Comparing methods with experiment: formation energy

tetragonal Na3PO4. Experiment gives -1917 kJ/mol, or -2.484 eV/atom (formation enthalpy, tetragonal, 298 K), -1920 kJ/mol, or -2.487 eV/atom (formation enthalpy, 298 K), -460 kcal/mol, or -2.49 eV/atom (formation enthalpy, 298 K) and -1917.4 kJ/mol, or -2.4841 eV/atom (formation enthalpy, 298 K). Calculations give -2.371 eV/atom with r2SCAN.

α-GaO(OH). Experiment gives -705.1 kJ/mol, or -1.827 eV/atom (formation enthalpy, powder, from solubility measurements and heat-capacity entropy). Calculations give -1.641 eV/atom with PBE0, -1.675 eV/atom with vdW-DF3-opt2, -1.669 eV/atom with PBEsol, -1.78 eV/atom with r2SCAN+rVV10, -1.767 eV/atom with r2SCAN+D4, -1.632 eV/atom with HSE06, -1.723 eV/atom with r2SCAN and -1.55 eV/atom with PBE.

Bi2O3 (P21/c). Measurements give -137.1 kcal/mol, or -1.189 eV/atom (formation enthalpy, 291 K), -138 kcal/mol, or -1.2 eV/atom (formation enthalpy, 298 K), -573.9 kJ/mol, or -1.19 eV/atom (formation enthalpy) and -577 kJ/mol, or -1.196 eV/atom (formation enthalpy, 298 K). Calculations give -1.253 eV/atom with r2SCAN.

UGa2 (P6/mmm). Experiment gives -121 kJ/mol, or -0.419 eV per atom (formation enthalpy, give or take 0.062, at 298 K, by liquid gallium solution calorimetry) and -121.2 kJ/mol, or -0.4187 eV/atom (formation enthalpy, 298.15 K, liquid gallium solution calorimetry). Calculations give -0.085 eV/atom with PBE and -0.388 eV/atom with r2SCAN.

NaNpO2(CO3) (Pmn21). Experiment gives -1886 kJ/mol, or -2.443 eV/atom (formation enthalpy, 298.15 K, solution calorimetry in 1.00 M HCl). Calculations give -2.465 eV/atom with r2SCAN, -2.479 eV/atom with r2SCAN+U, -2.393 eV/atom with MACE-MPA-0 (machine-learned potential) and -2.202 eV/atom with PBEsol.

CoCl2·2H2O (C2/m). Experiment gives -220.6 kcal/mol for CoCl2(H2O)2, or -1.063 eV/atom (formation enthalpy, 298.15 K). Calculations give -1.05 eV/atom with r2SCAN, -1.086 eV/atom with r2SCAN+rVV10 and -1.095 eV/atom with r2SCAN+U+rVV10.

alpha-LiAlH4 (P21/c). Experiment gives -117.1 kJ/mol, or -0.2023 eV/atom (formation enthalpy, single crystal), -117 kJ/mol, or -0.202 eV/atom (formation enthalpy, monoclinic, 298.15 K) and -116.3 kJ/mol, or -0.2009 eV/atom (formation enthalpy, 298.15 K). Calculations give -0.2 eV/atom with r2SCAN+rVV10, -0.181 eV/atom with HSE06, -0.21 eV/atom with the RPA on formation and cohesion (on PBE's orbitals), -0.209 eV/atom with r2SCANh and -0.199 eV/atom with r2SCAN.

CuP2 (P21/c). Measurements give -121 kJ/mol, or -0.418 eV/atom (formation enthalpy, 298.15 K) and -29 kcal/mol, or -0.419 eV/atom (formation enthalpy, 298 K). Calculations give -0.136 eV/atom with vdW-DF3-opt2, -0.151 eV/atom with PET-OMAD-S (machine-learned potential), -0.158 eV/atom with PBEsol, -0.192 eV/atom with HSE06, -0.167 eV/atom with LDA, -0.141 eV/atom with PBE, -0.198 eV/atom with PBE0 and -0.169 eV/atom with r2SCAN.

CoSO4 (Pnma). Experiment gives -867.9 kJ/mol, or -1.499 eV/atom (formation enthalpy, 298 K). Calculations give -1.53 eV/atom with r2SCAN+U+rVV10, -1.541 eV/atom with r2SCANh, -1.747 eV/atom with PBE+U and -1.553 eV/atom with r2SCAN+U.

GdNi5 (P6/mmm). Measurements give -165 kJ/mol, or -0.285 eV/atom (formation enthalpy, powder, direct synthesis calorimetry). Calculations give -0.315 eV/atom with PBEsol, -0.314 eV/atom with MACE-MPA-0 (machine-learned potential), -0.327 eV/atom with SevenNet-0 (machine-learned potential), -0.295 eV/atom with PET-OMat-S (machine-learned potential) and -0.274 eV/atom with r2SCAN.

HoAs (Fm-3m). Measurements give -72 kcal/mol, or -1.56 eV/atom (formation enthalpy, 298 K) and -72.3 kcal/mol, or -1.57 eV/atom (formation enthalpy, NaCl structure). Calculations give -1.812 eV/atom with r2SCAN and -1.533 eV/atom with PBE.

celestine (SrSO4). Measurements give -1453.1 kJ/mol, or -2.5101 eV/atom (formation enthalpy, 298 K). Calculations give -2.416 eV/atom with HSEsol, -2.593 eV/atom with LDA, -2.325 eV/atom with PBEsol, -2.322 eV/atom with PBE0, -2.23 eV/atom with BEEF-vdW, with its ensemble's spread, -2.31 eV/atom with HSE06, -2.199 eV/atom with PBE and -2.422 eV/atom with r2SCAN.